We ran r2SCAN+SOC on wolframite-type scandium orthoniobate (under uniaxial strain of +2% in the [001] direction, other dimensions fixed) and found that its calculated band gap is 3.9 eV. Experiment gives unstrained ScNbO4 (monoclinic wolframite-type, P2/c) a band gap of 4.8 eV (powder, UV-vis diffuse reflectance). We ran PBEsol on orthorhombic Rb2PbAs2 (rubidium lead arsenide) (Ibam) and found that its calculated band gap is 0.5 eV. When orthorhombic Ba2MgO3 (barium magnesium oxide) (Immm) is calculated with mBJ, the calculated band gap is 3.3 eV. We ran HSE06 on cubic BaCa2Mg intermetallic (Fm-3m) and found that its calculated band gap is 0.0 eV. We ran HSE06 on tetragonal Cl5Fr2OW (I4mm) (at 8 gigapascals) and found that its calculated band gap is 0.0 eV. When Ba2ZrSnN4 (I-4) is calculated with M06-HF, the calculated band gap is 8.3 eV. When tetragonal TiAu3 intermetallic (P4/mmm) is calculated with LDA, the calculated band gap is 0.0 eV. We ran HSE06 on rhombohedral Hg4MgSe3Te2 (R3m) and found that its calculated band gap is 0.0 eV.